DFT results

SnSi₅Ge₆ in P4̄m2, tetragonal was studied in GLLB-SC, where its CBM effective mass equals 0.30 m₀. Within HSE06 hybrid DFT, ZrBaSi₃O₉ in P6̄c2, hexagonal is found to have a calculated E_g^dir of 6.500 eV. Within DFT (PBEsol), WSi2 in P6/mmm is found to have a volume per atom of 14 Å³/atom. When WSi2 (I4/mmm) is measured, the volume is 13.48 Å³/atom (diffraction). Sn₃S₂Te in I4/mmm, tetragonal was studied in MACE-MPA-0 (machine-learned potential), where its volume per atom equals 28 Å³/atom. Within DFT (PBEsol), Fe2Rh3In in P-3m1 (+1% biaxial strain in the (11-20) plane) is found to have a strain perpendicular to the (112̄0) plane of -0.949 %. Within SevenNet-0 (machine-learned potential), Se in C2/m, monoclinic (at 4.5 GPa) is found to have a volume per atom of 22 Å³/atom. In the lab, Se (P21/c) at ambient pressure shows a volume of 28.47 Å³/atom (173 K, diffraction). Within r2SCAN meta-GGA, ferroelectric CsH₂PO₄ (-2.4% biaxial strain in the (001) plane) (remark: without LO-TO splitting) is found to have a highest Γ-point phonon frequency of 2817 cm⁻¹. When unstrained CsH2PO4 (P21) is measured, the highest zone-centre phonon is 2680 cm⁻¹ (80 K, Raman). Within DFT (PBE), AlMn₂B₂ MAB phase (+1.2% uniaxial strain along [100]) is found to have a net magnetic moment μ of 0.1 μB/atom. Within HSE06@PBE, Li₂H₂OS in Pm, monoclinic is found to have a calculated E_g^dir of 4.604 eV. Within r2SCAN meta-GGA, NiFeZnO₄ in Imma, orthorhombic is found to have a net magnetic moment μ of 0.2 μB/atom. Within DFT (PBEsol), Ga₄PN₃ in P4̄3m, cubic (on the lattice of Al4PN3) (remark: doubtful) is found to have a Hill-averaged shear modulus G_H of 76.72 GPa, a VRH-averaged elastic modulus E of 202.2 GPa, an elastic stiffness constant C11 of 249.6 GPa, an elastic stiffness constant C12 of 152.4 GPa, an elastic stiffness constant C44 of 104.2 GPa and a Poisson's ratio from the Hill-averaged bulk and shear moduli of 0.318. Within HSEsol, Ge2BiAsTe5 in P3m1 (P3m1 order with 30% unlike pairs) is found to have a calculated band gap E_g of 0.3 eV. Within r2SCAN meta-GGA, Ruddlesden-Popper TiSr₂O₄ is found to have a lowest zone-center optical phonon frequency (negative if imaginary) of 117.5 cm⁻¹. Within HSEsol, ordered PbSe₀.₅Te₀.₅ in P4/mmm, tetragonal is found to have a calculated E_g^dir of 0.530 eV. Measurements on PbSe0.5Te0.5 (alloy, Fm-3m) find a band gap of 0.3 eV (300 K, optical gap). Mn2AuZn in P4/mmm was studied in DFT-LDA, where its volume per atom equals 14 Å³/atom. Within rev-vdW-DF2, Sn₂SeH₂ in C2/m, monoclinic is found to have a crystallographic density D_x of 5.113 g/cc, a nearest-neighbor distance averaged over all atoms of 2.135 Å, a lattice parameter a of 9.450 Å, a b-axis length of 7.574 Å, a lattice parameter c of 5.821 Å and a conventional-cell β of 96.86 deg.